We ran SCAN on cubic FePd [Pm-3m, no. 221] (remark: not the ground state) and found that its density of electronic states g(E) within roughly 0.2 eV on either side of the Fermi level is 1.003 states/eV per atom, its mean Fermi velocity ⟨v<sub>F</sub>⟩ is 3.693 10⁵ m/s, its spin polarization ratio near the Fermi energy is -72.14 % and its max. atomic spin moment m<sub>s</sub> is 3.237 μB. Measurements on FePd (CuAuI type, P4/mmm) find an ordered moment of 2.85 μB (for Fe). When trigonal Co<sub>2</sub>Ga<sub>2</sub>Ge [P-3m1, no. 164] (+2% biaxial strain in the (0001) plane, other dimensions held) is calculated with BLYP, the density of electronic states g(E) within roughly 0.2 eV on either side of the Fermi level is 0.711 states/eV per atom. We ran HSE12s on hexagonal Zr<sub>2</sub>S [P6<sub>3</sub>/mmc, no. 194] and found that its density of electronic states g(E) within roughly 0.2 eV on either side of the Fermi level is 0.328 states/eV per atom. When cubic perovskite SrTaO3 [Pm-3m] is calculated with r2SCAN, the density of electronic states g(E) within roughly 0.2 eV on either side of the Fermi level is 0.228 states/eV per atom. We ran r2SCAN on Ru3Ni [Pmm2] (+0.75% biaxial strain in the (001) plane) and found that its density of electronic states g(E) within roughly 0.2 eV on either side of the Fermi level is 0.982 states/eV per atom, its mean Fermi velocity ⟨v<sub>F</sub>⟩ is 3.679 10⁵ m/s, its energy relative to the unstrained structure is 2.315 meV per atom and its mean biaxial stress (tension positive) is 4.229 GPa. When monoclinic Ta<sub>4</sub>W<sub>5</sub> [C2/m, no. 12] is calculated with PBEsol, the density of electronic states g(E) within roughly 0.2 eV on either side of the Fermi level is 0.589 states/eV per atom. When tetragonal LuMn<sub>2</sub>Sn<sub>2</sub> [I4/mmm, no. 139] (on the lattice of LuMn2Ge2) is calculated with SCAN+rVV10, the density of electronic states g(E) within roughly 0.2 eV on either side of the Fermi level is 0.585 states/eV per atom, the spin polarization ratio near the Fermi energy is -16.64 % and the max. atomic spin moment m<sub>s</sub> is 2.500 μB. We ran r2SCAN on OsF6 [R-3] and found that its density of electronic states g(E) within roughly 0.2 eV on either side of the Fermi level is 0.880 states/eV per atom, its spin polarization ratio near the Fermi energy is 100 % and its max. atomic spin moment m<sub>s</sub> is 1.088 μB. When V2Ru [P-3m1] is calculated with HSE06, the density of electronic states g(E) within roughly 0.2 eV on either side of the Fermi level is 0.457 states/eV per atom and the mean Fermi velocity ⟨v<sub>F</sub>⟩ is 6.250 10⁵ m/s. We ran SCAN+rVV10 on rhombohedral HfWS<sub>3</sub>Se [R3m, no. 160] (on the lattice of TiWS3Se) and found that its density of electronic states g(E) within roughly 0.2 eV on either side of the Fermi level is 0.214 states/eV per atom. We ran WC on orthorhombic PdPtNi<sub>4</sub>B<sub>2</sub> [Amm2, no. 38] (+1.6% biaxial strain in the (001) plane, other dimensions held) and found that its density of electronic states g(E) within roughly 0.2 eV on either side of the Fermi level is 0.685 states/eV per atom. We ran SOGGA on tetragonal Pt<sub>8</sub>Li [I4/mmm, no. 139] and found that its density of electronic states g(E) within roughly 0.2 eV on either side of the Fermi level is 0.994 states/eV per atom. We ran PBEsol+SOC on tetragonal ScRuC<sub>2</sub> [P4/nmm, no. 129] and found that its density of electronic states g(E) within roughly 0.2 eV on either side of the Fermi level is 0.531 states/eV per atom. When hexagonal Ca<sub>2</sub>AgHgAs<sub>2</sub> [P-6m2, no. 187] is calculated with PBEsol, the density of electronic states g(E) within roughly 0.2 eV on either side of the Fermi level is 0.246 states/eV per atom. We ran LDA on tetragonal Co<sub>4</sub>Rh<sub>5</sub>Zn [P4/mmm, no. 123] and found that its density of electronic states g(E) within roughly 0.2 eV on either side of the Fermi level is 1.608 states/eV per atom, its spin polarization ratio near the Fermi energy is -6.07 % and its max. atomic spin moment m<sub>s</sub> is 1.636 μB. When tetragonal W<sub>2</sub>CoNiAl<sub>4</sub> [P4mm, no. 99] is calculated with rVV10, the density of electronic states g(E) within roughly 0.2 eV on either side of the Fermi level is 0.549 states/eV per atom. When tetragonal FeRh<sub>3</sub>Al<sub>2</sub> [P4/mmm, no. 123] is calculated with EV93, the density of electronic states g(E) within roughly 0.2 eV on either side of the Fermi level is 0.496 states/eV per atom, the spin polarization ratio near the Fermi energy is -64.59 %, the max. atomic spin moment m<sub>s</sub> is 3.209 μB, the spin-orbit-induced magnetic anisotropy energy (positive for an easy axis) is -0.009 meV per atom, the K<sub>u</sub> is -0.113 MJ/m³ and the orbital magnetic moment of the most magnetic element is 0.047 μB. When rhombohedral perovskite LaNiO<sub>3</sub> (-1.2% uniaxial strain along [1-100]) is calculated with HSE06 (remark: doubtful: the cells may differ in a second way, such as a distortion that only some of them made, so their differences needn't come from the stated change), the density of electronic states g(E) within roughly 0.2 eV on either side of the Fermi level is 0.220 states/eV per atom, the energy relative to the unstrained structure is -0.491 meV per atom and the σ<sub>uniaxial</sub> (tensile > 0) is -1.282 GPa. When rhombohedral Nb<sub>2</sub>GaC [R3m, no. 160] is calculated with HSE06, the density of electronic states g(E) within roughly 0.2 eV on either side of the Fermi level is 0.324 states/eV per atom and the mean Fermi velocity ⟨v<sub>F</sub>⟩ is 5.868 10⁵ m/s. When tetragonal Mn<sub>3</sub>Fe<sub>3</sub>Pt<sub>2</sub>Ni<sub>2</sub> [P4mm, no. 99] (at 1.5 GPa) is calculated with PBEsol, the density of electronic states g(E) within roughly 0.2 eV on either side of the Fermi level is 0.811 states/eV per atom, the spin polarization ratio near the Fermi energy is -4.04 % and the max. atomic spin moment m<sub>s</sub> is 3.497 μB. When tetragonal Sr<sub>2</sub>Au<sub>3</sub>AlPb<sub>4</sub> [P-4m2, no. 115] is calculated with vdW-DF3-opt1, the density of electronic states g(E) within roughly 0.2 eV on either side of the Fermi level is 0.384 states/eV per atom. We ran WC on Ca2FeMoO6 [I4/m] (on the lattice of Sr2FeMoO6) and found that its density of electronic states g(E) within roughly 0.2 eV on either side of the Fermi level is 0.207 states/eV per atom, its spin polarization ratio near the Fermi energy is -100 % and its max. atomic spin moment m<sub>s</sub> is 3.696 μB. When unstrained Ca2FeMoO6 (P21/c) is measured, the ordered moment is 4 μB (for Fe, neutron diffraction). We ran BEEF-vdW on rhombohedral ZnP<sub>2</sub> [R3m, no. 160] (-1% biaxial strain in the (11-20) plane) and found that its density of electronic states g(E) within roughly 0.2 eV on either side of the Fermi level is 0.341 states/eV per atom and its mean Fermi velocity ⟨v<sub>F</sub>⟩ is 8.895 10⁵ m/s. We ran SCAN on hexagonal Li<sub>4</sub>Zn<sub>3</sub> [P6/mmm, no. 191] and found that its density of electronic states g(E) within roughly 0.2 eV on either side of the Fermi level is 0.317 states/eV per atom. We ran SCAN+rVV10 on IrN2 [Pnnm] and found that its density of electronic states g(E) within roughly 0.2 eV on either side of the Fermi level is 0.360 states/eV per atom. We ran TM on L21 MnCo<sub>2</sub>Sn (+1.5% biaxial strain in the (111) plane) and found that its density of electronic states g(E) within roughly 0.2 eV on either side of the Fermi level is 0.356 states/eV per atom, its mean Fermi velocity ⟨v<sub>F</sub>⟩ is 5.058 10⁵ m/s, its spin polarization ratio near the Fermi energy is 75.43 % and its max. atomic spin moment m<sub>s</sub> is 3.189 μB. Measurements on unstrained MnCo2Sn (L2_1, Fm-3m) find an ordered moment of 4 μB (for Mn). When corundum-type V<sub>2</sub>O<sub>3</sub> (+3.38% shear strain between [0001] and [11-20]) is calculated with PBEsol, the density of electronic states g(E) within roughly 0.2 eV on either side of the Fermi level is 0.326 states/eV per atom, the spin polarization ratio near the Fermi energy is 23.44 % and the max. atomic spin moment m<sub>s</sub> is 1.016 μB. Measurements on unstrained V2O3 (R-3c) find an ordered moment of 1.2 μB (for V). We ran HSEsol on tetragonal Ba<sub>2</sub>AgTl<sub>4</sub>Al<sub>3</sub> [P-4m2, no. 115] and found that its density of electronic states g(E) within roughly 0.2 eV on either side of the Fermi level is 0.336 states/eV per atom. When rhombohedral Al<sub>5</sub>N<sub>3</sub>As<sub>2</sub> [R3m, no. 160] is calculated with LDA, the density of electronic states g(E) within roughly 0.2 eV on either side of the Fermi level is 0.165 states/eV per atom. When Hf3Pt [Cmcm] is calculated with optB86b-vdW, the density of electronic states g(E) within roughly 0.2 eV on either side of the Fermi level is 1.122 states/eV per atom. When hexagonal CrIr<sub>3</sub> [P6<sub>3</sub>/mmc, no. 194] (+2.25% uniaxial strain along [0001], other dimensions held) is calculated with LDA, the density of electronic states g(E) within roughly 0.2 eV on either side of the Fermi level is 0.875 states/eV per atom and the max. atomic spin moment m<sub>s</sub> is 0.000 μB. We ran LDA on trigonal Zr<sub>2</sub>C [P-3m1, no. 164] and found that its density of electronic states g(E) within roughly 0.2 eV on either side of the Fermi level is 0.737 states/eV per atom and its mean Fermi velocity ⟨v<sub>F</sub>⟩ is 2.865 10⁵ m/s.